DFT results

LAK predicts that RbLaSe2 (space group R-3m) has a volume of 35.1 Å³ per atom. As measured, RbLaSe2 (R-3m) has a volume of 33.60 Å³/atom (153 K, diffraction).